TlPtMnTi [F-43m, no. 216] was studied in PET-OMat-S (machine-learned potential) (remark: without LO-TO splitting), where its highest optical phonon frequency at Γ equals 150 cm⁻¹.
Within HSE06+D3, C₆H₁₆CoN₁₀O₈ [P-1, no. 2] ((001) biaxial strain, ε = +3.6%) is found to have a longest O bond length in the first coordination shell of 1.264 Å.
Within HISS+SOC, LaNiAl [C2/m] (+2.25% shear strain between [010] and [100]) is found to have a density of electronic states g(E) within roughly 0.2 eV on either side of the Fermi level of 0.358 states/eV per atom, a strain energy of 1.798 meV atom⁻¹ and a shear stress of 1.239 GPa.
Co₃Fe [P6₃/mmc, no. 194] was studied in PET-OMat-S (machine-learned potential), where its elastic stiffness c44 equals 59.63 GPa, its ν_VRH equals 0.283, its aggregate compressional wave velocity V_P equals 5.207 km/s, its isotropic aggregate V_S equals 2.864 km/s and its θ_D from the mean sound velocity equals 427.2 K.
BaFeIrO6 [P312] (at 1.5 GPa) was studied in DFT-PBEsol, where its elastic stiffness c44 equals 37.27 GPa, its max. atomic spin moment m_s equals 1.594 μB, its ν_VRH equals 0.338, its aggregate compressional wave velocity V_P equals 4.980 km/s, its isotropic aggregate V_S equals 2.464 km/s and its θ_D from the mean sound velocity equals 344.2 K.
Within DFT (r2SCAN), RuNiCo₂Mo₄ [Pmm2, no. 25] is found to have a density of electronic states g(E) within roughly 0.4 eV on either side of the Fermi level of 0.971 states/eV per atom.
Al₄Nb₃ [I4/mmm, no. 139] was studied in DFT-PBEsol, where its cell volume per atom equals 17 Å^3/atom.
Within SevenNet-0 (machine-learned potential), Ga₅NiLa [P4/mmm, no. 123] is found to have a lowest q = 0 optical phonon frequency ν_opt (minus sign if imaginary) of 35.98 cm⁻¹.
Within DFT-PBEsol, SnAlCo [I4mm, no. 107] (remark: doubtful) is found to have a c-axis length of 8.447 Å.
Cd₂AuAg₃O₈ [P-1, no. 2] was studied in hybrid DFT (HSE06), where its computed electronic band gap equals 2.1 eV.
Within SevenNet-l3i5 (machine-learned potential), Mo₂Y₂O₇ pyrochlore (uniaxial strain ε = +1.6% along [001]) is found to have a cell volume per atom of 13 Å^3/atom. As measured, unstrained Mo2Y2O7 (Fd-3m) has a volume of 12.17 Å³/atom (diffraction).
Within LAK, BiAgSrBa [F-43m, no. 216] ((111) biaxial strain, ε = +1%) is found to have a strain energy of 1.002 meV atom⁻¹ and an avg. in-plane stress (+ = tension) of 0.495 GPa.